First-principles data

crystal; space group; system; theory; result; lab value
Ga2B2P3Sb; P1; -; r²SCAN; "a 7.277 Å; unit cell dimension b 8.301 Å; c lattice constant 9.599 Å"; -
Mn3Fe3Ge2; P-6m2; In_Ge (site 1 of 2), 1 in 6; r²SCAN; "a 5.398 Å; c lattice constant 4.295 Å; average distance from the dopant site to its 12 nearest neighbors 2.757 Å; per-atom volume change ΔV/V_0 3.797 %"; -
tetragonal WO3; P4/ncc; -; GGA-PBEsol; "a 5.249 Å; c lattice constant 7.871 Å"; a = 5.288, c = 7.863 Å (diffraction)
K2HfTaO6; Fm-3m; Y_K, 1 in 8; r²SCAN; "a 8.112 Å; average distance from the dopant site to its 12 nearest neighbors 2.762 Å; per-atom volume change ΔV/V_0 -1.081 %"; -
Co5Pt4Ni4; I4/m; -; r²SCAN; "a 9.274 Å; c lattice constant 3.718 Å; ρ 13.60 g/cm3; average nearest-neighbor distance 2.485 Å; shortest interatomic distance 2.454 Å"; -
Hf4Rh3Zn; I4/mmm; Ir_Rh (14-fold site), 1 in 12; r²SCAN; "a 4.632 Å; c lattice constant 13.13 Å; average distance from the dopant site to its 14 nearest neighbors 3.033 Å; per-atom volume change ΔV/V_0 0.135 %"; -
D019 Ni3In; -; Au_In, 1 in 6; GGA-PBEsol; "a 5.243 Å; c lattice constant 4.174 Å; average distance from the dopant site to its 12 nearest neighbors 2.605 Å; per-atom volume change ΔV/V_0 -0.612 %"; -
Pt3B; P6_322; Al_B, 1 in 6; r²SCAN; "a 5.268 Å; c lattice constant 4.748 Å; average distance from the dopant site to its 6 nearest neighbors 2.363 Å; per-atom volume change ΔV/V_0 4.168 %"; -
ordered SnSSe0.75Te0.25; Cm; Bi_Sn (site 3 of 3), 1 in 8; r²SCAN; "a 13.54 Å; unit cell dimension b 7.563 Å; c lattice constant 7.783 Å; average distance from the dopant site to its 6 nearest neighbors 2.889 Å; per-atom volume change ΔV/V_0 1.964 %"; -
LiBaInCl6; P312; -; HSE; "a 6.656 Å; c lattice constant 6.651 Å; ρ 3.070 g/cm3; average nearest-neighbor distance 2.598 Å; shortest interatomic distance 2.530 Å"; -
Sc8SnSb5; I-4; -; r²SCAN; "a 8.700 Å; c lattice constant 8.684 Å"; -
La6BiAs3Te2; P-1; -; r²SCAN; "a 4.476 Å; unit cell dimension b 9.069 Å; c lattice constant 10.11 Å"; -
Rb2HgGeSe4; I-4; -; HSE; "a 7.755 Å; c lattice constant 8.794 Å; ρ 4.773 g/cm3; average nearest-neighbor distance 2.696 Å; shortest interatomic distance 2.369 Å"; -
MnFePd2Ni4; Pm; -; GGA-PBEsol; "a 7.254 Å; unit cell dimension b 3.625 Å; c lattice constant 8.114 Å; angle between the a and c axes of the conventional cell 116.5 degrees"; -
Ru3Te8; R-3; P_Te (3-fold site), 1 in 24; r²SCAN; "a 9.305 Å; c lattice constant 10.92 Å; average distance from the dopant site to its 3 nearest neighbors 2.361 Å; per-atom volume change ΔV/V_0 -0.708 %"; -
Ti3Si5C8; Pm; B_Si (site 4 of 5), 1 in 10; r²SCAN; "a 5.470 Å; unit cell dimension b 3.144 Å; c lattice constant 10.43 Å; average distance from the dopant site to its 4 nearest neighbors 1.902 Å; per-atom volume change ΔV/V_0 -1.241 %"; -
CaCu12; C2/m; -; r²SCAN; "a 9.666 Å; unit cell dimension b 8.400 Å; c lattice constant 4.784 Å"; -
Zr4SiC2; Cmcm; P_C, 1 in 8; r²SCAN; "a 3.491 Å; unit cell dimension b 11.30 Å; c lattice constant 11.79 Å; average distance from the dopant site to its 6 nearest neighbors 2.518 Å; per-atom volume change ΔV/V_0 2.653 %"; -
Ag2SbAlS4; P1; Se_S (site 3 of 4), 1 in 16; GGA-PBEsol; "a 5.525 Å; unit cell dimension b 5.673 Å; c lattice constant 6.496 Å; average distance from the dopant site to its 4 nearest neighbors 2.596 Å; per-atom volume change ΔV/V_0 0.736 %"; -
Pt7Sn3; C2/m; -; GGA-PBEsol; "a 15.42 Å; unit cell dimension b 3.933 Å; c lattice constant 5.566 Å; ρ 17.20 g/cm3; average nearest-neighbor distance 2.738 Å; angle between the a and c axes of the conventional cell 100.0 degrees"; -
Cs2PdH2; Pnnm; -; GGA-PBEsol; "a 6.825 Å; unit cell dimension b 8.336 Å; c lattice constant 5.422 Å"; -
ordered In0.625Ga0.375P0.625Sb0.375; P1; Cd_Ga (site 2 of 3), 1 in 6; r²SCAN; "a 4.162 Å; unit cell dimension b 7.415 Å; c lattice constant 14.65 Å; average distance from the dopant site to its 4 nearest neighbors 2.670 Å; per-atom volume change ΔV/V_0 0.898 %"; -
RbIn4I5; -; (100) thin film, about 11 Å thick ({310} on the underlying cubic axes); GGA-PBEsol; "a 6.909 Å; unit cell dimension b 10.92 Å; average nearest-neighbor distance 3.261 Å; thickness between the outermost atoms 9.506 Å"; -
HfTi3Ni3Si5; Pm; -; r²SCAN; "a 6.635 Å; unit cell dimension b 3.497 Å; c lattice constant 7.442 Å"; -
lonsdaleite elemental silicon; -; Ag_Si, 1 in 48; r²SCAN; "a 3.828 Å; c lattice constant 6.377 Å; average distance from the dopant site to its 4 nearest neighbors 2.442 Å; per-atom volume change ΔV/V_0 0.367 %"; -
cesium tetrachloroplatinate(II) (Cs2PtCl4); P4/mmm; -; r²SCAN; "a 7.423 Å; c lattice constant 4.745 Å"; -
rhombohedral PuGa3; -; Al_Ga (site 2 of 2), 1 in 24; GGA-PBEsol; "a 6.007 Å; c lattice constant 28.21 Å; average distance from the dopant site to its 12 nearest neighbors 2.944 Å; per-atom volume change ΔV/V_0 0.027 %"; -
Pb6SnS7; Immm; Cl_S (site 4 of 4), 1 in 14; r²SCAN; "a 4.255 Å; unit cell dimension b 5.980 Å; c lattice constant 29.37 Å; average distance from the dopant site to its 6 nearest neighbors 3.129 Å; per-atom volume change ΔV/V_0 1.201 %"; -
ordered SnGe1.5Si0.5N4; Imm2; C_Ge (4-fold site), 1 in 6; r²SCAN; "a 5.840 Å; unit cell dimension b 6.092 Å"; -
Ta2W3; P4/mmm; Ti_W (site 3 of 4), 1 in 24; r²SCAN; "a 3.212 Å; c lattice constant 16.09 Å; average distance from the dopant site to its 14 nearest neighbors 2.964 Å; per-atom volume change ΔV/V_0 0.078 %"; -
Ga3Al2B3P8; P222; Sn_Ga (site 2 of 2), 1 in 6; r²SCAN; "a 5.132 Å; unit cell dimension b 5.157 Å; c lattice constant 10.36 Å; average distance from the dopant site to its 4 nearest neighbors 2.489 Å; per-atom volume change ΔV/V_0 1.594 %"; -
KCdAs; P4/nmm; -; HSE; "a 4.580 Å; c lattice constant 7.960 Å; ρ 4.504 g/cm3; average nearest-neighbor distance 3.020 Å; shortest interatomic distance 2.811 Å"; -